Simulation summary

We ran PET-OMat-S (machine-learned potential) on Ta2Ru2VN5 in P-6m2 (remark: without LO-TO splitting) and found that its highest zone-center phonon is 641 cm-1.
When Al3AgTi in P3m1 is calculated with optB88-vdW, the volume is 18.6 Å³/atom.
We ran HSE on AlGa3In3P7 in R3m and found that its calculated smallest direct gap is 1.799 eV.
When 2H-ZnSe (-1% biaxial strain in the (11-20) plane) is calculated with LDA, the calculated smallest direct gap is 1.449 eV. When unstrained ZnSe (wurtzite, P63mc) is measured, the band gap is 2.83 eV (300 K, direct).
When In2MgSr in Fm-3m is calculated with GGA-PBEsol, the bulk modulus is 37 GPa.
We ran mBJ on Al5P2AsSb2 in R3m (-2% biaxial strain in the (0001) plane) and found that its calculated band gap is 0.73 eV.
We ran LDA on NiSi2 in Pnnm and found that its density of states within about 0.4 eV of the Fermi level is 0.322 states/eV per atom.
When Zn4Hg2S5Se in R3m (+1% biaxial strain in the (0001) plane) is calculated with r²SCAN, the calculated band gap is 0.96 eV.
When Al3GaAs4 in P2/m is calculated with GGA-PBEsol, the formation energy is -0.19 eV/atom.
We ran GGA-PBEsol on In4NAs3 in R3m and found that its density of states within about 0.2 eV of the Fermi level is 0.105 states/eV per atom.
When AlMg in P4/mmm is calculated with MACE-MPA-0 (machine-learned potential), the lowest optical phonon at the zone centre (negative if imaginary) is 182.7 cm⁻¹.
When InCuZnZr in F-43m is calculated with r²SCAN, the density is 8.154 g/cm³, the mean distance to the nearest neighbour is 2.809 Å, the lattice constant a is 6.486 Å and the mean distance from the Zn site to its 8 nearest neighbours is 2.809 Å.
When SnPd2Ca2 in Immm is calculated with r²SCAN-L, the formation energy is -0.77 eV/atom.
When LaLuCu2O2Se2 in P4mm is calculated with HSE (remark: without LO-TO splitting), the highest zone-center phonon is 491 cm-1.
When Ca2Li2HfSe5 in C2/m is calculated with HSE, the highest zone-centre vibration of the computed cell is 420.7 cm⁻¹.
When Zn5S4Te in P3m1 is calculated with LDA (remark: doubtful: it includes the strain energy of another functional's geometry), the formation energy is -0.77 eV/atom.
We ran r²SCAN on Ga2Li2STe3 in C2 and found that its static dielectric constant is 9.0.
When InPO4 in I41/amd is calculated with GGA-PBEsol, the volume is 11.1 Å³/atom. When InPO4 (Cmcm) is measured, the volume is 11.75 Å³/atom (diffraction).
When La2SeF2Cl2 in R-3m (+1.2% uniaxial strain along [1-100]) is calculated with r²SCAN+D3(BJ) (remark: without LO-TO splitting), the highest zone-center phonon is 321 cm-1.
When RuTi3 in Cmcm is calculated with mBEEF, the formation energy is -0.40 eV/atom.
We ran PET-OMAD-S+D3(BJ) (machine-learned potential) on GaIn3AsP3 in Pm and found that its volume is 23.9 Å³/atom.
We ran mBEEF on t-VLaO4 and found that its volume is 15.2 Å³/atom. When VLaO4 (P21/c) is measured, the volume is 13.91 Å³/atom (diffraction).
We ran MACE-MPA-0 (machine-learned potential) on Mo3Ru2Nb4 in P-3m1 and found that its lowest optical phonon at the zone centre (negative if imaginary) is 120.2 cm⁻¹.
When RuSn2 in I4/mcm (+2% biaxial strain in the (110) plane) is calculated with WC, the density of states within about 0.2 eV of the Fermi level is 0.650 states/eV per atom.
We ran HSE on Ni2IrNb3 in P4/mmm and found that its volume is 14.6 Å³/atom.
When RhIr2 in I4/mmm is calculated with r²SCAN+rVV10, the density of states within about 0.2 eV of the Fermi level is 0.948 states/eV per atom and the mean Fermi velocity is 6.394 10⁵ m/s.
We ran MACE-MPA-0 (machine-learned potential) on Ni3Co in R-3m (+1.6% biaxial strain in the (0001) plane) (remark: without LO-TO splitting) and found that its highest zone-center phonon is 268 cm-1.
We ran GW (G0W0 from PBEsol) on GaInN2 in P3m1 (-3% uniaxial strain along [0001]) and found that its calculated band gap is 1.26 eV. Experiment gives In0.5Ga0.5N (alloy, wurtzite, P63mc) a band gap of 1.75 eV (film, 295 K, optical absorption).
When Ga3AuBa in I4mm is calculated with HSE, the elastic constant C33 is 85.48 GPa, the elastic constant C44 is 37.13 GPa, the Poisson's ratio (Hill average) is 0.290, the longitudinal speed of sound in a polycrystal is 3.506 km/s, the transverse speed of sound in a polycrystal is 1.905 km/s and the elastic Debye temperature is 223.2 K.
When PtTe in R-3m is calculated with rev-vdW-DF2, the volume is 24.0 Å³/atom. Measurements on PtTe (R-3m) find a volume of 22.65 Å³/atom (diffraction).
When Mg2BaPAs in P3m1 is calculated with GGA-PBEsol, the formation energy is -0.95 eV/atom.
When Sn2MgTe3 in P-3m1 is calculated with r²SCAN, the density is 5.846 g/cm³, the mean distance to the nearest neighbour is 3.090 Å, the lattice constant a is 4.421 Å, the lattice constant c is 10.81 Å and the mean distance from the Mg site to its 6 nearest neighbours is 3.022 Å.